{"formula": "AlKRbF₅", "sg": "Pmmm", "case": "+4.5% shear strain between [010] and [100]", "xc": "SevenNet-0 (machine-learned potential)", "strain energy [meV/atom]": 1.134, "shearing stress (τ) [GPa]": 0.461}
{"formula": "Al₂Ga₂InAs₅", "sg": "I4̄m2", "xc": "SevenNet-0 (machine-learned potential)", "remark": "without LO-TO splitting", "highest optical phonon frequency at Γ [1/cm]": 326}
{"formula": "SnAu", "sg": "P2₁/m", "xc": "PBEsol", "atomic volume [Å³ per atom]": 21, "experiment": "SnAu (P63/mmc): volume 22.35 Å³/atom (diffraction)"}
{"formula": "Zn₂BeCdS₄", "sg": "P3m1", "case": "+2.25% shear strain between [1-100] and [0001]", "xc": "HSE06+BSE", "BSE refractive index at 589 nm": 2.550}
{"formula": "InYSTe", "sg": "R3m", "xc": "optPBE-vdW", "harmonic average of the effective mass of holes over crystal directions [m_e]": 0.313}
{"formula": "TaVSn", "sg": "Imma", "xc": "PBEsol", "Debye temperature ΘD from the average sound velocity [K]": 327.8}
{"formula": "CoB (cobalt monoboride)", "sg": "P6₃/mmc", "case": "on the lattice of IrB", "xc": "r2SCAN+SOC", "maximum absolute m_orb over all atomic sites [Bohr magnetons]": 0.042}
{"formula": "GaCd₂AgSeS₃", "sg": "Cm", "xc": "r2SCAN", "mean S–neighbor distance (4 nearest neighbors) [angstrom]": 2.488, "mean Se–neighbor distance (4 nearest neighbors) [angstrom]": 2.592}
{"formula": "Sn₃SeTe₂", "sg": "Immm", "xc": "r2SCAN", "ρ_calc [g/cm3]": 6.250, "avg. NN distance rNN [angstrom]": 3.083, "lattice parameter a [angstrom]": 4.419, "cell length b [angstrom]": 6.267, "c [angstrom]": 13.24, "mean Sn-site bond distance (CN = 6) [angstrom]": 3.128}
{"formula": "AlCdCuS₃", "sg": "Cm", "case": "+1% biaxial strain in the (001) plane", "xc": "MACE-MPA-0 (machine-learned potential)", "atomic volume [Å³ per atom]": 21}
{"formula": "GeSiO₄", "sg": "Cmmm", "case": "+1.5% shear strain between [001] and [100]", "xc": "PBEsol", "strain energy [meV/atom]": 1.276, "shearing stress (τ) [GPa]": 3.171}
{"formula": "MoNbSi₄", "sg": "C2/m", "case": "at 1.5 GPa", "xc": "AM05", "N(E) within ~0.2 eV of EF [states/eV per atom]": 0.282}
{"formula": "Pb2Cd2S3Te", "sg": "Pm", "xc": "HISS", "calculated smallest valence-to-conduction band gap at the same k-point [eV]": 2.296, "harmonic average of the effective mass of holes over crystal directions [m_e]": 0.593, "GH [GPa]": 10.28, "Hill Young's modulus EH [GPa]": 28.20, "Hill-averaged Poisson ratio": 0.371, "polycrystalline longitudinal elastic wave velocity vl [km/s]": 2.902}
{"formula": "NbZrF₆", "sg": "Fm3̄m", "xc": "r2SCAN", "remark": "doubtful: the cells may be in different spin or electronic states, so their differences needn't come from the stated change; without LO-TO splitting", "highest optical phonon frequency at Γ [1/cm]": 514}
{"formula": "MoCoRh5Ge", "sg": "Pmmm", "xc": "r2SCAN", "lowest zone-centre optic mode frequency (negative when imaginary) [1/cm]": 93.03}
{"formula": "zinc-blende BeS", "sg": "F-43m", "case": "-2% uniaxial strain along [001]", "xc": "LDA", "calculated E_gap [eV]": 2.7, "experiment": "unstrained BeS (F-43m): band gap 5.5 eV"}